According to HISS, PdSn [P6₃/mmc] has an average volume per atom of 19.9 Å³/atom. Measurements on PdSn (Pnma) find a volume of 18.74 Å³/atom (diffraction).
At the DFT-HSE06 level, V6CN5 [P-3m1] shows a theoretical band gap Eg of 0.00 eV.